Simulation summary

crystal	space group	case	experiment	functional	remark	result
orthorhombic La₂ZnCu intermetallic	Amm2	-	-	PBEsol	-	ΔHf -0.16 eV per atom
cubic ordered AlSb₀.₂₅As₀.₇₅	P4̄3m	-	-	PBEsol	doubtful	average ε∞ 10.40; lattice thermal conductivity (κxx + κyy + κzz)/3 at 300 K 40.65 W/m·K; direction-averaged lattice contribution to the thermal conductivity at 300 K with every element isotopically pure 41.10 W/m·K; mean long-wavelength refractive index 3.225
stannite-type CdCu₂SiTe₄	-	-	-	sX-LDA	-	computed energy band gap 1.29 eV
monoclinic zirconium nickel silicide Zr₂NiSi	P2₁/m	-	-	MACE-MPA-0 (machine-learned potential)	-	average volume per atom 17.5 Å³ per atom
trigonal potassium sodium copper selenide KNaCu₂Se₂	P3̄m1	-1% (0001) biaxial strain	-	LDA	-	average volume per atom 20.3 Å³ per atom
tetragonal Ti₃RuCd₂ intermetallic	P4/mmm	-	-	AM05	-	average DOS within approximately ±0.4 eV of the Fermi level 0.992 states/eV per atom; largest single-site spin moment (m_max) 0.000 μB
RbInGeBr6	P312	-	-	PBEsol	-	single-crystal elastic constant C33 11.18 GPa; single-crystal elastic constant C44 5.32 GPa; isotropic Poisson ratio (VRH) 0.344; longitudinal sound velocity vl (polycrystalline) 2.184 km/s; speed of sound (shear waves, polycrystal) 1.066 km/s; Debye temperature (elastic) 107.6 K
zinc-blende gallium phosphide	F4̄3m	-	volume 20.24 Å³/atom (diffraction)	LDA	-	average volume per atom 19.6 Å³ per atom
hexagonal potassium indium oxide KInO₂	P6₃/mmc	-	-	SevenNet-0 (machine-learned potential)	-	ΔHf -1.61 eV per atom
CaAlGa2	Cmcm	-	-	SevenNet-0 (machine-learned potential)	-	lowest zone-center optical phonon frequency (negative if imaginary) 61.58 cm-1
cubic BaMgZn₂ intermetallic	Fm3̄m	-	-	r2SCAN	-	cell length a 7.436 angstrom; density 4.724 g/cm^3; mean NN distance 3.220 angstrom
tetragonal Ag₃Au₂Zn intermetallic	P4/mmm	-	-	HSE06	-	average DOS within approximately ±0.2 eV of the Fermi level 0.248 states/eV per atom
Mg2HfS3O	Cm	-	-	HSE12s	doubtful	electron band mass 1.53 mₑ
NbWTiO9	P3m1	on the lattice of NbWIrO9	-	optB86b-vdW	-	average DOS within approximately ±0.4 eV of the Fermi level 0.653 states/eV per atom; largest single-site spin moment (m_max) 0.000 μB
rock-salt HfN	Fm-3m	-	volume 11.53 Å³/atom (diffraction)	SG4	-	average volume per atom 11.3 Å³ per atom
CsLi2Cl2I	P21/m	-	-	PET-MAD-S 1.6 (machine-learned potential)	-	average volume per atom 31.3 Å³ per atom